* Ge2 Sb1 Te5 Y1 (space group P3m1), cell parameters taken from ScGe₂SbTe₅: rVV10 C33 77.68 GPa, C44 36.72 GPa
* Fe1 Ni1 W6 (space group Pm3̄): DFT-PBE volume per atom 14.9 Å³ per atom
* Mo1 N3 W2 (space group Imm2), (001)-plane biaxial strain: -1.2%: DFT-PBEsol volume per atom 9.9 Å³ per atom
* MgCd3Se4 (space group Amm2), +3% uniaxial strain along [100], other dimensions held: DFT-PBE orientationally averaged effective hole mass (harmonic average) 0.240 m0, strain energy 5.446 meV per atom, uniaxial stress (tension positive) 2.004 GPa
* B2 RuSi: DFT-r2SCAN volume per atom 12.4 Å³ per atom
* Cu1 Li1 S2 (space group Pnnm), (010)-plane biaxial strain: -1.5%: vdW-DF2 strain energy 1.980 meV per atom, average in-plane stress (tensile positive) -1.163 GPa
* Al5 As6 In1 (space group P3m1), sheared by +2.4% between the [11̄00] and [112̄0] axes: DFT-PBEsol orientationally averaged effective hole mass (harmonic average) 0.239 m0, strain energy 1.718 meV per atom, tangential stress 0.965 GPa
* Ge1 O3 S1 (space group P2₁/m): DFT-PBEsol volume per atom 15.1 Å³ per atom
* Al1 Bi1 Ni3 (space group P6̄m2): MACE-MPA-0 (machine-learned potential) enthalpy of formation -0.01 eV/atom
* Nb1 Se5 Ta1 (space group Cm), -3% axial strain in the [001] direction: HSE06@PBE calculated minimum direct energy gap 1.284 eV
* Ge3 Ni4 Pt4 Sn5 (space group Pm): MACE-MPA-0 (machine-learned potential) (remark: without LO-TO splitting) highest optical phonon frequency at Γ 219 cm⁻¹
* Ca1 O6 Sn1 Zr2 (space group P4/mmm): HSE06@PBE calculated minimum direct energy gap 3.984 eV
* Br1 H5 K2 Sn2 (space group P4/mmm), under 1 GPa: WC volume per atom 19.5 Å³ per atom
* CuCrO2 (space group C2/m): DFT-PBEsol enthalpy of formation -1.45 eV/atom [experimental value: CuCrO2 (delafossite 3R, R-3m): formation enthalpy = -670.8 kJ/mol (powder, 298 K, third-law analysis of literature emf data with measured heat capacity)]
* Ga2 In2 Se3 Te1 (space group P3m1), sheared by +1.2% between the [112̄0] and [0001] axes: DFT-HSE06 calculated minimum direct energy gap 0.598 eV
* Pd2GeSi2 (space group I4/mmm): DFT-PBEsol electronic density of states near the Fermi level (within about 0.2 eV) 0.321 states/eV per atom